Computed values

VRhZn (P4/nmm), under biaxial strain of -1% in the (001) plane
functional: PET-OMAD-S (machine-learned potential)
remark: without LO-TO splitting
maximum zone-center phonon frequency (no LO-TO splitting): 315 cm-1

CdRh2Sn (Fm-3m)
functional: HISS
remark: without LO-TO splitting
maximum zone-center phonon frequency (no LO-TO splitting): 188 cm-1

YScIn2N4 (C2/m)
functional: PET-OMat-S+D3(BJ) (machine-learned potential)
remark: without LO-TO splitting
maximum zone-center phonon frequency (no LO-TO splitting): 570 cm-1

MgHg2SeTe2 (P3m1)
functional: DFT-PBEsol
remark: without LO-TO splitting
maximum zone-center phonon frequency (no LO-TO splitting): 255 cm-1

WTiMo2S8 (P-6m2)
functional: rVV10
remark: without LO-TO splitting
maximum zone-center phonon frequency (no LO-TO splitting): 435 cm-1

MoAsP (C2/m)
functional: DFT-r2SCAN
remark: without LO-TO splitting
maximum zone-center phonon frequency (no LO-TO splitting): 348 cm-1

kesterite-type Cu2ZnSnS4, under biaxial strain of +1.2% in the (001) plane
functional: DFT-PBEsol
remark: without LO-TO splitting
maximum zone-center phonon frequency (no LO-TO splitting): 334 cm-1
expt.: unstrained Cu2ZnSnS4 (I-4): highest zone-centre phonon 352 cm⁻¹ (single crystal, polarised Raman scattering)

ordered Ga0.6Al0.4P0.8As0.2 (R3m)
functional: PET-MAD-S 1.6 (machine-learned potential)
remark: without LO-TO splitting
maximum zone-center phonon frequency (no LO-TO splitting): 458 cm-1

Mn2FeSi (F-43m), constrained to the Mn2FeGe lattice
functional: DFT-r2SCAN
remark: without LO-TO splitting
maximum zone-center phonon frequency (no LO-TO splitting): 305 cm-1

YTaGe (P4/nmm)
functional: PET-OMat-S (machine-learned potential)
remark: without LO-TO splitting
maximum zone-center phonon frequency (no LO-TO splitting): 198 cm-1

ordered In0.5Ga1.5NAs (P3m1)
functional: DFT-PBEsol
remark: without LO-TO splitting
maximum zone-center phonon frequency (no LO-TO splitting): 597 cm-1

BGaAl3As5 (Imm2)
functional: GFN1-xTB (tight binding)
remark: without LO-TO splitting
maximum zone-center phonon frequency (no LO-TO splitting): 534 cm-1